Calculated properties

| Crystal | Symmetry | Case | Functional | Remark | Result | measured |
|---|---|---|---|---|---|---|
| TlPbSbBr6 | P312 | - | PET-OMAD-S (machine-learned potential) | - | shear modulus (Hill average) 3.67 GPa; Young's modulus (Hill average) 10.14 GPa; elastic constant C11 23.31 GPa; elastic constant C12 16.60 GPa; elastic constant C13 11.16 GPa; elastic constant C33 13.51 GPa | - |
| CaIn₂As | P4/mmm, #123 | - | GGA-PBEsol | - | density of states within about 0.2 eV of the Fermi level 0.398 states/eV per atom; mean Fermi velocity 7.751 10⁵ m/s; shear modulus (Hill average) 14.45 GPa; Young's modulus (Hill average) 39.28 GPa; elastic constant C11 74.51 GPa; elastic constant C12 49.80 GPa | - |
| Ti₅Al₄ | P6₃/mcm, #193 | on the lattice of Zr5Al4 | GGA-PBEsol | - | density of states within about 0.4 eV of the Fermi level 1.206 states/eV per atom; spin polarisation near the Fermi level -1.29 %; largest spin moment on one atom 0.257 μB | - |
| germanium tetrafluoride | C2/c, #15 | - | PET-MAD-S 1.6+D3(BJ) (machine-learned potential) | - | volume 13.8 Å³/atom | GeF4 (I-43m): volume 16.50 Å³/atom (diffraction) |
| MnFeSi₂ | P4/mmm, #123 | - | PET-OMat-S (machine-learned potential) | - | formation energy -0.44 eV/atom | - |
| 2H-molybdenum ditelluride | - | -0.75% biaxial strain in the (11-20) plane | DFT-LDA | - | hole mass (harmonic mean over directions) 1.529 m_e; energy relative to the unstrained cell 0.941 meV/atom; mean in-plane stress, positive in tension -0.805 GPa | - |
| CdHgZn2S4 | I-42m | - | DD-PBE0 | - | computed smallest direct gap 1.883 eV | - |
| CoNi₃Cu₂ | P3m1, #156 | - | EAM (force field) | - | elastic constant C44 61.80 GPa; Poisson's ratio (Hill average) 0.293; longitudinal speed of sound in a polycrystal 5.264 km/s; transverse speed of sound in a polycrystal 2.848 km/s; elastic Debye temperature 422.3 K | - |
| Li₂MgBr₄ | Cmmm, #65 | +1.6% uniaxial strain along [010], other dimensions held | HSE06+BSE | - | refractive index at 589 nm with excitons 2.020 | - |
| ScIr₂Co | P4/mmm, #123 | - | GGA-PBEsol | - | lattice constant a 3.851 Å; lattice constant c 3.763 Å; density 14.53 g/cm³; mean distance to the nearest neighbour 2.692 Å | - |
| ordered CdS₀.₇₅Te₀.₂₅ | Pm, #6 | - | r2SCAN meta-GGA | - | volume 27.6 Å³/atom | - |
| rock-salt sodium fluoride | Fm3̄m, #225 | +0.8% biaxial strain in the (001) plane | GGA-PBEsol | - | hole mass (harmonic mean over directions) 2.358 m_e; energy relative to the unstrained cell 0.288 meV/atom; mean in-plane stress, positive in tension 0.890 GPa | - |
| chalcopyrite cadmium tin arsenide | I4̄2d, #122 | - | mBEEF | - | volume 28.6 Å³/atom | - |
| MgZnGa₂Al₂O₈ | Imm2, #44 | -1.5% biaxial strain in the (001) plane | r2SCAN meta-GGA | - | volume 9.8 Å³/atom | - |
| FeRh2Te4 | P-1 | - | PBEsol+DMFT | - | largest lasting moment of a d shell in the paramagnet 1.191 μB; largest instantaneous moment of a d shell 1.950 μB; mass enhancement of the quasiparticles 2.340 | - |
| La₂Cu₂AlInGa₄ | Pmm2, #25 | - | HSE06 hybrid DFT | - | formation energy -0.59 eV/atom | - |
| CdHgZn3Se5 | R3m | - | Stillinger-Weber (force field) | - | lowest optical phonon at the zone centre (negative if imaginary) 34.52 cm⁻¹ | - |
| BaSr₂CaS₄ | Cmmm, #65 | - | GGA-PBEsol | - | computed band gap 2.06 eV | - |
| KAu₂PSe₄ | I222, #23 | - | GGA-PBEsol | - | computed band gap 0.55 eV | - |
| SrZnSn | P6̄m2, #187 | - | r2SCAN meta-GGA | - | density of states within about 0.2 eV of the Fermi level 0.365 states/eV per atom | - |
| AuCu3-type uranium trialuminide | - | +1.5% uniaxial strain along [001] | PBEsol+SOC | not the ground state | net magnetic moment 0.44 μB/atom | - |
| In₄CuO₇ | C2/m, #12 | at 4 GPa | r2SCAN meta-GGA | - | density of states within about 0.4 eV of the Fermi level 0.076 states/eV per atom | - |
| Mo₅Ge₃ | I4/mcm, #140 | - | vdW-DF3-opt2 | - | density of states within about 0.4 eV of the Fermi level 0.690 states/eV per atom | - |
| Fe₂RuNi₂Cu | C2, #5 | spins up-up-down | GGA-PBEsol | - | mean distance to the nearest neighbour 2.485 Å | - |